Simulation summary

Q: What does DFT (r2SCAN) give for a (100) film of HfO2 (about 7 Å thick)?
A: The calculated band-gap energy is 4.24 eV.

Q: What does rev-vdW-DF2 give for a free-standing 2D crystal of rhombohedral GST-124 (No. 160) (1L nanosheet)?
A: The calculated band-gap energy is 0.38 eV.

Task: estimate the GLLB-SC result for a free-standing 2D crystal of Ge6STe5.
Answer: calculated band-gap energy 1.57 eV

Q: What does GW (G₀W₀@PBE) give for Y4P2S3 (P-43m)?
A: The calculated band-gap energy is 0.65 eV.

Task: estimate the DFT (r2SCAN) result for orthorhombic AlMg5Zn2 (No. 38).
Answer: calculated band-gap energy 0.00 eV

Q: What does DFT-PBEsol give for a free-standing 2D crystal of ordered Cd0.5Hg0.5Br2?
A: The calculated band-gap energy is 2.22 eV.

Q: What does DFT (LDA) give for monoclinic magnesium metavanadate (No. 12)?
A: The calculated band-gap energy is 2.56 eV.

Task: estimate the HSE06@PBE result for rhombohedral ordered NaCl0.5Br0.5 (11-20) (No. 166) (t_film = 8.0 Å).
Answer: calculated band-gap energy 5.23 eV

Task: estimate the DFT-PBE result for orthorhombic nickel monogermanide (100) (No. 62) (t_film = 13.3 Å).
Answer: calculated band-gap energy 0.00 eV

Task: estimate the hybrid DFT (HSE06) result for 4H-carborundum (10-10) (No. 186) (5.3 Å layer with hydrogen surface passivation).
Answer: calculated band-gap energy 4.23 eV
In experiments on bulk SiC (4H, P63mc), the band gap is 3.2 eV (scanning tunnelling spectroscopy).

Q: What does HSE06+D3(BJ)-ATM give for orthorhombic Al5As6Ga (No. 25)?
A: The calculated band-gap energy is 2.08 eV.

Task: estimate the DFT (r2SCAN) result for a thin (100)-oriented layer of Al2As3Ga (~10 Å thick ({110} of the parent cubic lattice)).
Answer: calculated band-gap energy 1.14 eV

Task: estimate the LDA (VWN) result for a free-standing 2D crystal of orthorhombic magnesium dichloride (No. 51) (N = 3 layers).
Answer: calculated band-gap energy 4.16 eV
In experiments on bulk MgCl2 (R-3m), the band gap is 9.2 eV.

Q: What does HSEsol give for a free-standing 2D crystal of BiSb3Se4Te2?
A: The calculated band-gap energy is 1.20 eV.

Task: estimate the DFT-PBE result for monoclinic trisodium antimonate (No. 13).
Answer: calculated band-gap energy 2.31 eV

Q: What does DFT (LDA) give for a free-standing 2D crystal of monoclinic SSe3SnZr (No. 8) (1L nanosheet)?
A: The calculated band-gap energy is 0.00 eV.

Task: estimate the MS2 result for chalcopyrite lithium gallium ditelluride (No. 122).
Answer: calculated band-gap energy 2.01 eV
Experiment gives it a band gap of 2.41 eV (chalcopyrite, single crystal, 298 K).

Task: estimate the DFT-PBEsol result for orthorhombic La2S3Sc (No. 71).
Answer: calculated band-gap energy 0.00 eV

Q: What does HSE06@PBE give for Zn3CdSe4 (P-43m)?
A: The calculated band-gap energy is 1.99 eV.
Measurements on Zn3CdSe4 (alloy, F-43m) find a band gap of 2.46 eV (film, 15 K, photoluminescence).

Q: What does DFT-PBEsol give for Rh2Co3CuNi2 (Fmm2)?
A: The calculated band-gap energy is 0.00 eV.

Task: estimate the vdW-DF-C09 result for monoclinic Ge3IrPd3Pt2 (No. 6).
Answer: calculated band-gap energy 0.00 eV

Task: estimate the DFT-PBEsol result for orthorhombic Cr2MoSi6 (No. 21).
Answer: calculated band-gap energy 0.21 eV

Q: What does HSE06@PBE give for monoclinic ordered MoSSe0.5Te0.5 (No. 6)?
A: The calculated band-gap energy is 1.01 eV.

Q: What does DFT (LDA) give for a (110) film of CeHfN2 (about 7 Å thick ({100} on the underlying cubic axes))?
A: The calculated band-gap energy is 0.00 eV.

Task: estimate the DFT-PBE result for monoclinic GaIn2S2Te2 (No. 6).
Answer: calculated band-gap energy 0.00 eV

Task: estimate the DFT-PBE result for hexagonal N3Ta2Zr (10-10) (No. 189) (t_film = 13.7 Å).
Answer: calculated band-gap energy 0.00 eV

Task: estimate the DFT-PBEsol result for monoclinic AlCo8Nb3 (No. 12).
Answer: calculated band-gap energy 0.00 eV

Q: What does DFT (r2SCAN) give for the (111) surface of diamond cubic Si (Fd-3m) (6.3 Å film, hydrogen-capped)?
A: The calculated band-gap energy is 1.67 eV.
In experiments on bulk Si (diamond, Fd-3m), the band gap is 1.11 eV (298 K).

Q: What does hybrid DFT (HSE06) give for wurtzite lithium chloride (10-10) (t_film = 13.6 Å)?
A: The calculated band-gap energy is 7.06 eV.
In experiments on bulk LiCl (NaCl structure, Fm-3m), the band gap is 9.3 eV.

Q: What does DFT-PBEsol give for the (001) surface of orthorhombic BaCl2 (Pnma) (18.7 Å film)?
A: The calculated band-gap energy is 5.00 eV.

Task: estimate the DFT (LDA) result for orthorhombic HfO4W (100) (No. 31) (t_film = 7.6 Å).
Answer: calculated band-gap energy 0.00 eV

Q: What does rSCAN give for monoclinic ordered Hf0.25Zr0.75O2 (No. 12)?
A: The calculated band-gap energy is 4.20 eV.